Simulation summary

Task: estimate the revTPSS result for Pt3Fe5 (Im-3m).
Answer: N(E) within ~0.2 eV of EF 1.229 states/eV per atom, spin polarization near EF -76.83 % and largest on-site spin moment 2.996 Bohr magnetons

Task: estimate the DFT-r2SCAN result for ordered CdS0.5Te0.25Se0.25 (Amm2).
Answer: density 5.228 g/cc, mean nearest-neighbor separation 2.604 Å, a 8.658 Å, unit-cell parameter b 8.659 Å and c-axis lattice parameter 12.21 Å

Q: What does DFT-PBE give for SrCaZrTiO6 (P42/m)?
A: The volume per atom is 12.8 Å³ per atom.

Task: estimate the DFT-PBEsol result for alpha-PbO2-type SnO2 (Pbcn).
Answer: volume per atom 11.9 Å³ per atom
Experimentally, SnO2 (P42/mnm) has a volume of 11.91 Å³/atom (diffraction).